Computed values

AsBeK4P (R3m), applied [1-100]–[0001] shear of +3.38% | HSE06@PBE | computed lowest direct band-gap energy E_dir: 1.622 eV
layered perovskite dipotassium manganese tetrafluoride | PBE+U | largest single-site spin moment (m_max): 4.651 μ_B; vs observed: ordered moment 4.54 μB (K2NiF4 type, single crystal, for Mn, 4.2 K, neutron scattering)
NiAs-type cobalt monoarsenide | WC (remark: doubtful: it includes the strain energy of another functional's geometry) | energy relative to the Pnma phase: 30.67 meV per atom
elemental tantalum (Ta) (Im-3m) | WC | atomic volume: 18 Å3/atom; vs observed: volume 18.01 Å³/atom (diffraction)
GeO8Si3 (Pmmm), -1.5% uniaxial deformation along [001], cell otherwise fixed | DFT-PBEsol | computed lowest direct band-gap energy E_dir: 4.097 eV
BiGaPt2 (Pmmn), ε_biax = -2% in the (001) plane | DFT-PBE | density of states N(E) averaged over approximately E_F ± 0.2 eV: 0.392 states/eV per atom
GeO6Ti2 (C2) | DFT-PBEsol (remark: doubtful) | electron effective mass: 1.83 m₀
Cu4Pt (Immm), ε_biax = +1.6% in the (001) plane | DFT-PBEsol | density of states N(E) averaged over approximately E_F ± 0.2 eV: 0.362 states/eV per atom | total energy per atom referenced to zero strain: 5.033 meV per atom | average in-plane stress (tensile positive): 4.091 GPa
InKSe2 (I-42d) | PBEsol+D3(BJ) | directional harmonic mean hole mass ⟨1/m_h*⟩⁻¹: 0.619 m₀
CaO6Sn2Sr (P4/mmm) | DFT-PBEsol | computed bandgap energy: 0.9 eV
MgO2Zn (I-42d), +1% biaxial strain in (100), no Poisson relaxation | PBE+D3 | total energy per atom referenced to zero strain: 1.729 meV per atom | average in-plane stress (tensile positive): 2.186 GPa
Ge2Te5Y2 (P-3m1), ε_biax = +3% in the (0001) plane | rev-vdW-DF2 | total energy per atom referenced to zero strain: 11.89 meV per atom | average in-plane stress (tensile positive): 2.014 GPa